With PET-MAD-S 1.6 (machine-learned potential), we obtain for the point defect V(Au)× in YAuPb (space group F4̄3m) (supercell size: 24 atoms, reference: pure elements) a formation energy E_f of 1.2 eV.
With DFT (PBE), we obtain for the (100) surface of CdSb2 (space group Pna21) (11.3 Å film) a conduction band minimum below the vacuum level of 3.6 eV.
Calculations on the (10-10) surface of CoAl (space group R-3m) (6.2 Å film) with DFT (PBE) (remark: doubtful: it includes the strain energy of another functional's geometry) yield a surface energy σ of 1.5 J m⁻².
With DFT (PBE), we obtain for BaZnBO3F (space group P-6) a volume per atom of 14 Å³ per atom. When it is measured, the volume is 13.59 Å³/atom (diffraction).